First-principles data

With r2SCAN+rVV10, we obtain for Al₂LiO₆Sb in Pmn2₁ (NSP calculation) a crystal density of 4.82 g cm⁻³ and a cohesive energy per atom of 5.49 eV per atom.
Calculations on O₇Sn₂W in P1̄ with r2SCAN+rVV10 yield a crystal density of 7.52 g cm⁻³, an energy relative to competing phases of 32 meV atom⁻¹ and a cohesive energy per atom of 5.60 eV per atom.
Calculations on Sc₂Se₅Sn in C2/m with r2SCAN+rVV10 yield an average volume per atom of 25.2 Å3/atom.
With r2SCAN, we obtain for trimagnesium diborate in R3̄c an average volume per atom of 9.2 Å3/atom. In experiments on Mg3(BO3)2 (Pnnm), the volume is 9.29 Å³/atom (diffraction).
Calculations on B₆LuMnZr in Pmma with r2SCAN yield a bulk modulus B of 228 GPa.
With r2SCAN, we obtain for BeCN₂ in Cc an E_form of -0.39 eV per atom.
With r2SCAN+U, we obtain for CaIn₂NiO₅ in Cmcm a calculated bandgap of 2.14 eV.
With r2SCAN+rVV10, we obtain for BiHfLaO₅ in P2₁/c (NSP calculation) a calculated bandgap of 3.27 eV.